Within r2SCAN meta-GGA, orthorhombic AlPtHf2 (Pmmm, No. 47) is found to have a volume of 18.0 Å³ per atom.

Within PBE+D3(BJ), a free-standing 2D crystal of InTe (two layers, parallel, Te over Te) is found to have a bilayer E_bind per unit area of 0.174 J m⁻².

Within PBE+D3(BJ), a free-standing 2D crystal of ZrS2 (two layers, parallel, S over a deeper S) is found to have a unit cell dimension a of 3.640 Å, a mean nearest-neighbour (NN) spacing of 2.559 Å, a thickness d from the bottommost to the topmost atom of 8.670 Å and a vertical separation of the two layer centers of 5.747 Å.

Within DFT-LDA, 1T-TiSe2 (P-3m1, No. 164) is found to have a calculated electronic band gap of 0.00 eV. When it is measured, the band gap is 0.07 eV (1T, normal state (1x1x1), 300 K, earlier equilibrium experiments).

Within DFT (PBEsol), hexagonal OsRu (P-6m2, No. 187) (1 + 1 superlattice) is found to have a volume of 13.6 Å³ per atom.

Within DFT (PBE), GdScO3 (P-3m1) (4 + 4 superlattice) is found to have a calculated electronic band gap of 2.69 eV.

Within rSCAN, a sheet of NbSSe (two layers, parallel, Se over S) (remark: doubtful) is found to have a vacuum work function of 6.06 eV.

HfZrV4 (Pmma) (2 + 2 superlattice) was studied in PET-OMat-S (machine-learned potential), where its ΔEf equals 0.03 eV per atom.

Within DFT (PBE), tetragonal ZnMgAuNi (P4/mmm, No. 123) (1 + 1 superlattice) is found to have a ΔEf of -0.29 eV per atom.

Within optB88-vdW, rhombohedral Ga2CO (R3m, No. 160) (remark: doubtful: it includes the strain energy of another functional's geometry) is found to have a ΔEf of -0.58 eV per atom.

Within rVV10, Pb2SSe (Pmn21) is found to have a volume of 28.9 Å³ per atom.

tetragonal Bi2O2Te (I4/mmm, No. 139) was studied in DFT (PBE), where its electronic density of states near the Fermi level (within about 0.4 eV) equals 0.063 states/eV per atom.

Within DFT (PBE), CoNiB2 (Amm2) is found to have a calculated electronic band gap of 0.00 eV.

A free-standing 2D crystal of WS2 (two layers, turned 180°, S over W) was studied in r2SCAN+rVV10, where its bilayer E_bind per unit area equals 0.349 J m⁻².

A free-standing 2D crystal of ordered AlSe0.5S0.5 was studied in PBE+D3(BJ), where its CBM depth below vacuum equals 3.98 eV.

trigonal ordered CdSe0.5Te0.5 (P3m1, No. 156) was studied in Stillinger-Weber (force field), where its volume equals 30.7 Å³ per atom.

A sheet of VSSe (two layers, turned 180°, Se over Se) was studied in LDA (VWN), where its electronic density of states near the Fermi level (within about 0.2 eV) equals 0.850 states/eV per atom and its largest single-site spin moment (m_max) equals 0.000 Bohr magnetons.

Within rev-vdW-DF2, a free-standing 2D crystal of GeSe (two layers, parallel, Ge over Se) (remark: doubtful) is found to have a CBM depth below vacuum of 4.59 eV.

In4P2SbAs (P-4m2) (1 + 1 superlattice) was studied in DFT (PBE), where its volume equals 29.6 Å³ per atom.

diamond-cubic Ge (Fd-3m) was studied in DFT (PBE), where its ρ equals 5.030 g/cm³, its mean nearest-neighbour (NN) spacing equals 2.497 Å, its unit cell dimension a equals 5.767 Å and its average nearest-neighbor distance around Ge (CN = 4) equals 2.497 Å. As measured, Ge (Fd-3m) has a density of 5.33 g/cm³ (300 K) and a = 5.646 Å (cubic).

monoclinic ordered PbS0.25Se0.25Te0.5 (Pm, No. 6) was studied in MACE-MPA-0 (machine-learned potential), where its ΔEf equals -0.47 eV per atom.

Within DFT-LDA, monoclinic PdPtTe2Se2 (Pm, No. 6) is found to have an electronic density of states near the Fermi level (within about 0.4 eV) of 0.393 states/eV per atom.

Within DFT (PBE), trigonal InBN2 (P3m1, No. 156) is found to have a volume of 10.7 Å³ per atom.

Within HSE06 hybrid DFT, a free-standing 2D crystal of CdCl2 (two layers, parallel, Cl over Cl) is found to have a calculated electronic band gap of 5.23 eV.

rhombohedral ordered K0.5Na0.5Ta0.5Nb0.5O3 (R3, No. 146) (1 + 1 superlattice) was studied in SevenNet-l3i5 (machine-learned potential), where its G_VRH equals 29.23 GPa, its Young's modulus (Voigt–Reuss–Hill average) equals 81.87 GPa, its elastic stiffness coefficient c11 equals 228.9 GPa, its elastic stiffness coefficient c12 equals 107.2 GPa, its elastic stiffness coefficient c13 equals 86.52 GPa and its elastic stiffness coefficient c33 equals 214.4 GPa.

Within PBE+D3, a free-standing 2D crystal of Sb2SSeTe (two layers, parallel, Te over Se) (remark: doubtful) is found to have a VBM depth below vacuum of 5.85 eV.

Within DFT (PBE), a free-standing 2D crystal of WSSe (two layers, parallel, S over Se) (remark: doubtful) is found to have a VBM depth below vacuum of 4.26 eV.

A sheet of InSe (two layers, parallel, Se over a hollow) was studied in PET-OMAD-S+D3(BJ) (machine-learned potential), where its bilayer E_bind per unit area equals 0.487 J m⁻².

Within rSCAN, CsKPtC2 (P2/m) (1 + 1 superlattice) is found to have a harmonic mean of the directional hole effective masses of 0.397 m_e.

hexagonal GaScO3 (P63/mmc, No. 194) was studied in DFT (PBE), where its calculated electronic band gap equals 2.55 eV.

Within DFT (PBE), Ga2NP (P3m1) is found to have an electronic density of states near the Fermi level (within about 0.4 eV) of 0.076 states/eV per atom.

CoNiSi2 (Pmm2) was studied in WC, where its net spin moment equals 0.07 μ_B/atom.